First-principles data

In2Si2O7 (indium pyrosilicate) [C2/m] by DFT (LDA) → atomic volume 12 Å3/atom; vs experimental value: volume = 11.89 Å³/atom (300 K, diffraction)
TiMoReS6 [Cm] by BEEF-vdW → atomic volume 20 Å3/atom
AgCuIn2Te4 [I-42m] by r2SCAN+D3(BJ) → atomic volume 32 Å3/atom
chalcopyrite zinc silicon diphosphide by DFT-PBEsol → atomic volume 19 Å3/atom
Sc3ZrSn2 [P-4m2] by DFT-r2SCAN → atomic volume 24 Å3/atom
Au2Cu3 [I4/mmm], under 3 GPa by DFT-HSE06 → atomic volume 14 Å3/atom
In3Al2SbSe6 [C2/m] by DFT-HSE06 → atomic volume 25 Å3/atom
CaTiO3 (calcium titanium trioxide) [Imma] by DFT-HSE06 → atomic volume 11 Å3/atom; vs experimental value: CaTiO3 (Pnma): volume = 11.18 Å³/atom (diffraction)